Calculated properties

Task: estimate the r²SCAN result for TaMoCN [P3m1, No. 156].
Answer: average volume per atom 10.7 Å³/atom

Task: estimate the LDA result for the cobalt phosphide Co2P [Fm-3m, No. 225].
Answer: bulk elastic modulus 265 GPa

Task: estimate the PBE+U result for the gadolinium iridium carbide GdIrC4 [Pbam, No. 55].
Answer: total magnetic moment per atom 1.18 μB per atom

Task: estimate the PBEsol result for metacinnabar (HgS).
Answer: enthalpy of formation -0.19 eV atom⁻¹
Experimentally, it has a formation enthalpy of -53.6 kJ/mol (black, cubic).

Task: estimate the r2SCAN+D3(BJ) result for the hafnium zirconium titanium oxide Hf2ZrTiO8 [I-4, No. 82] (+2.4% equibiaxial strain in (100)).
Answer: mh* (harmonic average over directions) 2.036 mₑ, E_strain 10.20 meV atom⁻¹ and average in-plane stress (tensile positive) 6.561 GPa

Task: estimate the PBE+U result for Li2FeZrF8 [I-4].
Answer: enthalpy of formation -3.44 eV atom⁻¹

Q: What does PBE give for CaSO4 [F-43m] (remark: without LO-TO splitting)?
A: The highest-frequency Γ mode without LO–TO splitting is 1058 cm⁻¹.
In experiments on CaSO4 (Cmcm), the highest zone-centre phonon is 1160 cm⁻¹ (Raman).

Task: estimate the PBEsol result for Pb2SeTe [R-3m, No. 166].
Answer: unit cell dimension a 4.435 angstrom, c-axis lattice parameter 21.71 angstrom, ρ 8.368 g/cc and average nearest-neighbor distance ⟨dNN⟩ 3.102 angstrom

Q: What does rev-vdW-DF2 give for Na4NCl [P-6m2, No. 187]?
A: The unit cell dimension a is 4.363 angstrom, the c-axis lattice parameter is 7.129 angstrom, the ρ is 1.998 g/cc and the average nearest-neighbor distance ⟨dNN⟩ is 2.571 angstrom.

Task: estimate the PBE+D3(BJ) result for Zn5SSe2Te2 [R3m, No. 160].
Answer: mh* (harmonic average over directions) 0.187 mₑ

Task: estimate the revPBE result for Mo2WO9 [P-3m1] (remark: doubtful: it includes the strain energy of another functional's geometry).
Answer: enthalpy of formation -1.80 eV atom⁻¹

Q: What does HSE06 give for a two-dimensional structure of BiSbSTe2 (+1% in-plane biaxial strain)?
A: The calculated minimum direct band gap is 1.395 eV.

Task: estimate the PBE result for the cadmium zinc oxide CdZn6O7 [Imm2, No. 44] (at the lattice parameters of MgZn6O7).
Answer: mh* (harmonic average over directions) 0.282 mₑ

Q: What does PBEsol give for the Ru-Ir-Ni-Al compound Ru2IrNi2Al5 [P4mm, No. 99] (+2.25% biaxial strain in (001), no Poisson relaxation)?
A: The average nearest-neighbor distance ⟨dNN⟩ is 2.557 angstrom, the shortest Al–neighbor distance in the first coordination shell is 2.516 angstrom and the distance from aluminum to the furthest atom in its first coordination sphere is 3.035 angstrom.

Task: estimate the PBEsol result for w-AlN (at the lattice parameters of GaN).
Answer: static εr 9.6
Experimentally, unstrained AlN (P63mc) has a static permittivity of 9.

Task: estimate the r²SCAN result for GaPO4 [I-4, No. 82].
Answer: average volume per atom 15.0 Å³/atom
Experimentally, GaPO4 (P3121) has a volume of 12.74 Å³/atom (293 K, diffraction).

Q: What does r²SCAN give for Zr4Al3C6 [P63/mmc] (-1.5% uniaxial strain along [0001])?
A: The density of states N(E) averaged over approximately EF ± 0.4 eV is 0.084 states/eV per atom, the E_strain is 3.222 meV atom⁻¹ and the σ_uniaxial (tensile > 0) is -5.498 GPa.

Q: What does PBE give for Pb4S3Se [R-3m, No. 166] (shear strain of +3% between the [1-100] and [0001] directions)?
A: The E_strain is 3.202 meV atom⁻¹ and the shearing stress (τ) is 1.217 GPa.

Q: What does PBEsol give for the Co-Ag compound Co2Ag [I4/mmm, No. 139] (-1.2% equibiaxial strain in (001))?
A: The density of states N(E) averaged over approximately EF ± 0.2 eV is 0.820 states/eV per atom, the mean Fermi velocity ⟨vF⟩ is 3.624 10⁵ m/s, the spin polarization ratio near the Fermi energy is -58.32 %, the maximum site-projected spin moment is 1.601 Bohr magnetons, the E_strain is 1.750 meV atom⁻¹ and the average in-plane stress (tensile positive) is -1.728 GPa.

Task: estimate the PBE result for the lithium copper manganese oxide LiCuMn2O4 [P-1, No. 2] (remark: doubtful: the gap is so narrow that the bands may be inverted).
Answer: conduction-band effective mass 0.79 mₑ

Q: What does PBEsol give for the aluminum indium gallium oxide Al2InGaO6 [P-3m1, No. 164] (remark: without LO-TO splitting)?
A: The highest-frequency Γ mode without LO–TO splitting is 743 cm⁻¹.

Q: What does PBE+D3(BJ) give for Ga2SeS [P63mc, No. 186] (+2% strain applied along the [1-100] axis)?
A: The conduction-band effective mass is 0.15 mₑ.

Task: estimate the PBE result for the neodymium iron rhodium silicide Nd3Fe6Rh3Si5 [P-62m, No. 189].
Answer: unit cell dimension a 9.707 angstrom and c-axis lattice parameter 3.031 angstrom

Q: What does SevenNet-l3i5+D3(BJ) (machine-learned potential) give for the lithium gallium aluminum germanide Li2GaAlGe2 [R3m, No. 160]?
A: The enthalpy of formation is -0.32 eV atom⁻¹.

Task: estimate the PW91 result for the silver tantalum oxide AgTaO3 [Cmcm, No. 63].
Answer: average volume per atom 17.7 Å³/atom
As measured, AgTaO3 (R3c) has a volume of 12.10 Å³/atom (diffraction).

Task: estimate the PET-OMAD-S (machine-learned potential) result for Ni4SiGe3 [Pm, No. 6] (+1% equibiaxial strain in (001)).
Answer: E_strain 1.782 meV atom⁻¹ and average in-plane stress (tensile positive) 2.170 GPa

Q: What does PBEsol give for CoCu [P63/mmc]?
A: The density of states N(E) averaged over approximately EF ± 0.2 eV is 0.986 states/eV per atom, the mean Fermi velocity ⟨vF⟩ is 3.263 10⁵ m/s, the spin polarization ratio near the Fermi energy is -64.86 % and the maximum site-projected spin moment is 1.505 Bohr magnetons.

Q: What does PBE give for the iron chloride FeCl3 [Pm-3m, No. 221] (at 2 gigapascals)?
A: The average volume per atom is 25.7 Å³/atom.
As measured, FeCl3 (R-3) at ambient pressure has a volume of 23.04 Å³/atom (diffraction).

Q: What does PBEsol give for the strontium copper titanium selenide SrCu2TiSe4 [Ama2, No. 40]?
A: The mh* (harmonic average over directions) is 0.720 mₑ.

Task: estimate the PET-OMat-S+D3(BJ) (machine-learned potential) result for the titanium platinum silicide TiPtSi [F-43m, No. 216].
Answer: enthalpy of formation -0.94 eV atom⁻¹

Q: What does GW (G0W0@PBE) give for HCdOBr [P63mc, No. 186]?
A: The calculated E_gap is 3.25 eV.

Q: What does PBEsol give for the zinc tin carbide Zn2Sn2C3 [R3m, No. 160]?
A: The unit cell dimension a is 3.529 angstrom, the c-axis lattice parameter is 27.90 angstrom, the ρ is 6.690 g/cc and the average nearest-neighbor distance ⟨dNN⟩ is 2.103 angstrom.